Computed values

CuBaPS4 [I-4], +4.5% biaxial strain in the (001) plane by LDA => calculated energy band gap 2.12 eV
CsCl-type strontium telluride, at 3 GPa by HSE06 => calculated energy band gap 0.94 eV; vs observed: SrTe (Fm-3m) at ambient pressure: smallest direct gap 3.6 eV (optical spectroscopy)
niobium pentoxide [P-1], at 12 GPa by QSGW => calculated energy band gap 4.25 eV; vs observed: Nb2O5 (phase not stated) at ambient pressure: band gap 3.48 eV
La2Ru3CoGa4 [P-4m2] by HSE06 => calculated energy band gap 0.00 eV
Cu2RhIrMo4 [P4/mmm] by r²SCAN+SOC => calculated energy band gap 0.00 eV
Cr2O [Pbcn] by LDA+U+SOC => calculated energy band gap 0.00 eV
GaFe6Ge [P-6m2], -1% biaxial strain in the (0001) plane by PBEsol => calculated energy band gap 0.00 eV
magnesium germanium nitride [Cm] by vdW-DF-cx => calculated energy band gap 1.47 eV; vs observed: MgGeN2 (Pna21): band gap 4.28 eV (film, optical transmittance)
Ta2CrMo [P4/mmm] by HSE06 => calculated energy band gap 0.00 eV
TiSnSe4 [P-42c], at 4.5 GPa by HSE06 (remark: doubtful) => calculated energy band gap 0.28 eV
Mo6C5 [C2/m], on the lattice of Nb6C5 by HSE06 => calculated energy band gap 0.00 eV
MoVPtS6 [Cm] by r²SCAN+rVV10 => calculated energy band gap 0.00 eV
HgB2C8N8 [P-3m1], on the lattice of ZnB2C8N8 by MVS => calculated energy band gap 5.20 eV
CuCo6Ti5 [Immm], -3% uniaxial strain along [001] by PBEsol => calculated energy band gap 0.00 eV
C5H5BrClN [Pca2_1], at 1.5 GPa by HSE06+D3(BJ) => calculated energy band gap 4.00 eV
perfluoronaphthalene (C10F8) by HSE06+D3(BJ) => calculated energy band gap 4.01 eV